Task: estimate the DFT (LDA) result for a Pt_i[0] center in Y6PtIn2 (P-62m) (27-atom supercell).
Answer: density of states within about 0.4 eV of the Fermi energy 1.206 states/eV per atom

Q: What does optPBE-vdW give for KNiAu3C6N6 (P312)?
A: The maximum spin magnetic moment on a single atom is 1.602 μB.

Task: estimate the DFT-r2SCAN result for a (110)-oriented surface of Ba3Ga2 (C2/c) (slab thickness = 12.3 Å).
Answer: mean nearest-neighbor separation 3.070 Å, film thickness measured between the outermost atomic centers 10.66 Å and shortest interatomic distance 2.489 Å

Task: estimate the LDA (VWN) result for a Zn_Si center in C40 chromium disilicide (1 in every 18 substituted).
Answer: net spin magnetic moment per cell 0.000 μB and maximum spin magnetic moment on a single atom 0.000 μB

Q: What does HSE06+D3 give for ZrS3 (zirconium trisulfide) (P2_1/m)?
A: The lattice parameter a is 5.124 Å, the b lattice parameter is 3.620 Å, the c is 9.160 Å, the theoretical density is 3.688 g cm⁻³, the mean nearest-neighbor separation is 2.321 Å and the cell angle beta (conventional cell) is 96.67 deg.
Measurements on ZrS3 (P21/m) find a = 5.111, b = 3.618, c = 8.973 Å (powder XRD at room temperature, on the paper's own axes) and a density of 3.66 g/cm³ (monoclinic, 298 K).

Q: What does N12 give for a (100)-oriented surface of Ir3Se2Te4 (C2/m) (slab thickness = 9.7 Å)?
A: The γ_surf is 0.74 J/m2.

Task: estimate the r²SCAN+SOC result for a Sn_Ti center in corundum-type titanium(III) oxide (1 in every 16 substituted).
Answer: energy of substitution 5.89 eV

Q: What does DFT-HSE06 give for a Li_Ga center (5-fold site) in SrPtGa3 (C2/c) (1 in every 18 substituted)?
A: The energy of substitution is 0.77 eV.

Q: What does DFT-r2SCAN give for the (001) surface of Mg4LaIr2 (P42/mnm) (10.0 Å film)?
A: The mean nearest-neighbor separation is 2.693 Å, the film thickness measured between the outermost atomic centers is 8.166 Å and the shortest interatomic distance is 2.578 Å.

Task: estimate the DFT-HSE06 result for a sheet of In2Si2Te5S.
Answer: theoretical VBM–CBM gap 1.45 eV

Task: estimate the DFT-HSE06 result for a H_i[0] center in BeO (beryllium oxide) (P6_3/m) (supercell of 36 atoms, under beryllium-rich conditions).
Answer: E_f 2.57 eV

Task: estimate the DFT-r2SCAN result for Fe substituting for Ga in SC16 GaAs (Pa-3) (1 in 16).
Answer: energy of substitution 1.34 eV

Task: estimate the DFT (LDA) result for a Ga_Ca center in CaF2 (calcium fluoride) (Pnma) (1 in every 8 substituted).
Answer: net spin magnetic moment per cell 1 μB and maximum spin magnetic moment on a single atom 0.550 μB

Task: estimate the TM result for SrN (strontium mononitride) (C2/m).
Answer: density of states within about 0.2 eV of the Fermi energy 0.501 states/eV per atom

Task: estimate the mBEEF result for a Ca_Hf center (14-fold site) in Hf3AlN (Cmcm) (with 5.56% calcium).
Answer: density of states within about 0.4 eV of the Fermi energy 0.495 states/eV per atom

Task: estimate the DFT-PBEsol result for a Vac_N[0] center (5-fold site) in ScHf6N8 (Fm-3m) (60-site supercell, all Δμ = 0 relative to the elemental phases) (remark: doubtful).
Answer: E_f 3.35 eV